Computed values

When Au2TlI3 (#113) is calculated with DFT-HSE06, the calculated least direct gap is 1.76 eV.
When CaH2B2O5 (#121) is calculated with DFT-HSE06, the calculated least direct gap is 6.89 eV.
We ran DFT-HSE06 on AlTlSBr2 (#71) and found that its calculated least direct gap is 3.71 eV.
We ran DFT-HSE06 on TlAuS (Pnma) and found that its calculated least direct gap is 1.54 eV.
We ran DFT-HSE06 on LaNaO2 (#141) and found that its calculated least direct gap is 4.74 eV.
When MgBaI4 (#125) is calculated with DFT-HSE06, the calculated least direct gap is 4.49 eV.
We ran DFT-HSE06 on AlZnLa3S7 (#173) and found that its calculated least direct gap is 3.49 eV, its density is 4.38 g/cm³ and its energy above competing phases is 19 meV/atom.
When NiK2Sb2 (#63) is calculated with DFT-r2SCAN, the calculated least direct gap is 0.21 eV.
When Cs2TlBiF6 (Fm-3m) is calculated with r2SCAN+rVV10, the calculated least direct gap is 3.13 eV.
We ran DFT-HSE06 on Be2SiO4 (#82) and found that its calculated least direct gap is 8.33 eV, its density is 3.07 g/cm³ and its energy above competing phases is 111 meV/atom. Measurements on Be2SiO4 (R-3) find a band gap of 8.5 eV (single crystal, 300 K, estimate from VUV reflection and luminescence excitation spectra) and a density of 2.96 g/cm³.
We ran DFT-r2SCAN on AuCsF3 (#139) and found that its calculated least direct gap is 1.11 eV.
We ran DFT-HSE06 on Li3OF (P63/mmc) and found that its calculated least direct gap is 6.14 eV.
When ReLiO4 (#216) is calculated with DFT-HSE06, the calculated least direct gap is 6.14 eV.
When AgBS2 (#122) is calculated with r2SCANh, the calculated least direct gap is 3.12 eV, the density is 4.72 g/cm³ and the energy above competing phases is 46 meV/atom.
We ran r2SCANh on BiLiO3 (#56) and found that its calculated least direct gap is 1.54 eV, its density is 7.58 g/cm³ and its energy above competing phases is 2 meV/atom. Measurements on BiLiO3 (Pccn) find a band gap of 1.63 eV.
We ran DFT-HSE06 on ZrMgF6 (#201) and found that its calculated least direct gap is 9.20 eV.
When CsRb4Br5 (Cmcm) is calculated with DFT-r2SCAN, the calculated least direct gap is 4.69 eV.
When Al2CuNaTe4 (#121) is calculated with HSEsol, the calculated least direct gap is 1.68 eV and the density is 4.54 g/cm³.
When CuNi2P2O8 (#2) is calculated with r2SCAN+U, the calculated least direct gap is 1.99 eV.
When VBrOF6 (#2) is calculated with DFT-HSE06, the calculated least direct gap is 4.40 eV.
We ran DFT-HSE06 on FeOF (Pmn21) and found that its calculated least direct gap is 4.00 eV.
We ran DFT-r2SCAN on BiLaS3 (#62) and found that its calculated least direct gap is 1.87 eV.
When Hg2TlSbTe4 (#166) is calculated with DFT-HSE06, the calculated least direct gap is 0.68 eV.
We ran DFT-HSE06 on AuLiCs2S2 (#66) and found that its calculated least direct gap is 3.23 eV.
When InNaS2 (#166) is calculated with r2SCANh, the calculated least direct gap is 3.13 eV, the density is 4.02 g/cm³ and the energy above competing phases is -71 meV/atom.
When CrCs2O4 (#164) is calculated with DFT-r2SCAN, the calculated least direct gap is 3.47 eV.
We ran DFT-HSE06 on AlTl2NaF6 (#225) and found that its calculated least direct gap is 5.68 eV, its calculated band gap with spin-orbit coupling is 5.46 eV, its density is 6.38 g/cm³ and its energy above competing phases is -15 meV/atom.
We ran DFT-HSE06 on As2TeSe2 (#5) and found that its calculated least direct gap is 1.37 eV.
We ran DFT-HSE06 on W2LuRbO8 (#60) and found that its calculated least direct gap is 5.89 eV, its calculated band gap with spin-orbit coupling is 5.86 eV and its density is 6.38 g/cm³.
We ran DFT-r2SCAN on CuCs2F6 (#139) and found that its calculated least direct gap is 0.44 eV.
We ran DFT-PBE on Al2CaBaO5 (#123) and found that its calculated least direct gap is 2.64 eV.
When Cd3MgNaP3 (#11) is calculated with DFT-HSE06, the calculated least direct gap is 1.01 eV.